First-principles data

| crystal | space group | system | measured | functional | remark | result |
|---|---|---|---|---|---|---|
| Ba2PtAuIn4 | Amm2 | - | - | r²SCAN | - | imaginary part of the dielectric constant due to interband transitions at 3 eV 12; imaginary part of the dielectric constant due to interband transitions at 5 eV 4.8 |
| La2ScP3 | P-3m1 | - | - | r²SCAN | - | g(E_F) 0.062 per eV per atom |
| Rb4La3CeO8 | R-3m | - | - | r2SCAN+U | - | energy separation to the next valence band of the same spin 2.81 eV; energy spacing ΔE between the α- and β-spin valence-band tops 2.82 eV |
| LaCu(SO4)2 | P-3m1 | - | - | r²SCAN | - | mean Bader basin volume V_Bader of La 18.1 Å^3; mean Bader basin volume V_Bader of Cu 12.9 Å^3; mean Bader basin volume V_Bader of S 3.5 Å^3; mean Bader basin volume V_Bader of O 14.9 Å^3 |
| Rh4Zn3Si | I4/mmm | - | - | r²SCAN | - | perceptual lightness L* 76; CIELAB a* -2; CIE 1976 b* coordinate -1; chroma in the CIE L*a*b* colour space 2 |
| Ru5Ir3 | Cmmm | - | - | r²SCAN | - | imaginary part of the dielectric constant due to interband transitions at 3 eV 23; imaginary part of the dielectric constant due to interband transitions at 5 eV 5.1 |
| Cu2SnP2 | P-3m1 | - | - | r²SCAN | - | bulk modulus K 91 GPa |
| Sr2VMoO6 | Cmme | - | - | r2SCAN+U | - | rate of change of the band gap with pressure -10.1 meV/GPa; calculated band gap volume deformation potential 1.83 eV; d ln M/d ln V 0.57; incompressibility K 180 GPa |
| RbHg2MnCl8 | P-1 | - | - | HSE | - | calculated minimum direct band gap 2.29 eV; calculated electronic band gap E_g with SOC included 2.18 eV |
| YRhSn | Pnma | 119Sn Mössbauer spectroscopy | - | r²SCAN | - | Sn IS vs. CaSnO3 or SnO2 1.63 mm/s; quadrupole splitting (QS) at the Sn site -1.12 mm/s; principal component of the electric field gradient at the tin site 13.1 ×10²¹ V/m²; tin electric field gradient (EFG) asymmetry parameter 0.42 |
| La2PtGa2 | C2/m | - | - | r²SCAN | - | elastic stiffness C11 78.4 GPa; elastic stiffness C12 67.1 GPa; elastic stiffness C13 41.9 GPa; elastic stiffness C22 105 GPa; elastic stiffness C23 67.6 GPa; elastic stiffness C33 93.9 GPa |
| V3W6Mo | P-1 | - | - | r²SCAN | - | mean Bader basin volume V_Bader of V 10.9 Å^3; mean Bader basin volume V_Bader of W 17.2 Å^3; mean Bader basin volume V_Bader of Mo 15.2 Å^3 |
| Hf7Sb2As2 | Imm2 | 121Sb Mössbauer spectroscopy | - | r²SCAN | - | mean IS (vs. InSb) 2.09 mm/s |
| La4PdPtI2 | P2/m | - | - | r2SCAN+rVV10 | - | minimum lanthanum–platinum bond distance d_min 2.91 Å; minimum lanthanum–palladium bond distance d_min 2.94 Å; minimum lanthanum–iodine bond distance d_min 3.52 Å |
| Y4Bi2AsSe | P2/m | - | - | r2SCAN+rVV10 | metallic, and in good metals electrons carry most of the heat | B/G 1.57; v_l 4.33 km/s; transverse acoustic velocity 2.54 km/s; mean sound velocity v_m 2.82 km/s; Debye temperature (Θ_D) 278 K; minimum lattice thermal conductivity 0.58 W m-1 K-1 |
| MoIrZn2 | P4mm | - | - | r²SCAN | - | formation energy per atom -0.18 eV/atom |
| VRh2Pt8 | C2/m | - | - | r²SCAN | - | occupation n_3d per V atom 3.7; DOS-weighted average of E − E_F over occupied V 3d states -2.53 eV; occupation n_4d per Rh atom 8.2; DOS-weighted average of E − E_F over occupied Rh 4d states -2.70 eV; occupation n_5d per Pt atom 8.9; DOS-weighted average of E − E_F over occupied Pt 5d states -3.74 eV |
| CaY4Ag5 | P4/mmm | - | - | r²SCAN | - | unscreened free-carrier plasma energy ħω_p 4.47 eV; lowest principal unscreened plasma frequency 3.88 eV; lowest plasmon frequency 11.26 eV; plasmonic figure of merit −ε′/ε″ at 633 nm 0.80; solar absorptivity of the opaque material 36 %; luminous transmittance of a 10 nm thick film 56 % |
| BaNpTaO6 | P-31c | - | - | HSE | - | calculated band gap 3.03 eV |
| ScTa2Fe3 | P4/mmm | - | - | r²SCAN | - | d ln M/d ln V 2.51; incompressibility K 158 GPa |
| MgZn3W4O16 | P2 | - | - | r²SCAN | - | hole mass 11° off [10−1] 2.1 mₑ; effective mass of holes in the b direction 4.1 mₑ; hole mass 12° off [101] 5.5 mₑ |
| V2WCr3 | Cmmm | - | - | r²SCAN | - | net spin moment 0.22 μB/atom |
| SrGeS2 | C2/m | - | - | r2SCAN+rVV10 | - | minimum germanium–sulfur bond distance d_min 2.21 Å; minimum strontium–sulfur bond distance d_min 2.95 Å |
| Mn2InC | P63/mmc | - | - | r²SCAN | - | mean ε2 over 800–2500 nm (interband only, no Drude term) 31 |
| Mg2AsN3 | Cmc21 | - | - | r²SCAN | - | VB1–VB2 splitting 0.00 eV |
| Y3Pt4Si2 | C2/m | - | - | r²SCAN | - | minimum platinum–silicon bond distance d_min 2.39 Å; minimum yttrium–platinum bond distance d_min 2.90 Å |
| LaSiP | Cmcm | - | - | r²SCAN | - | wavelength of the reflectance dip 600 nm; reflectance at the local minimum of the reflection spectrum 32 % |
| C8H20Cl2N2O3Pt | P-1 | - | - | r2SCAN+rVV10 | - | calculated minimum direct band gap 2.84 eV; calculated electronic band gap E_g with SOC included 2.80 eV |
| C15H14BrN3O4 | P21 | - | - | r2SCAN+rVV10 | - | cell volume per atom 9.7 A^3/atom |
| Nb3VSe8 | R-3m | - | - | r2SCAN+rVV10 | - | unsigned quadrupole coupling constant (QCC) of V 4.57 MHz; highest V NQR frequency 0.978 MHz |
| C12H8Cl2N4Ni | Fdd2 | - | - | r2SCAN+rVV10 | - | occupation n_1s per H atom 0.7; mean energy of the filled hydrogen 1s states measured from the valence band edge -6.47 eV; occupation n_3p per Cl atom 5.6; mean energy of the filled chlorine 3p states measured from the valence band edge -2.11 eV |
| C9H7BrCl3N3 | P21 | - | volume = 13.34 Å³/atom (293 K, diffraction) | r2SCAN+rVV10 | - | cell volume per atom 12.5 A^3/atom |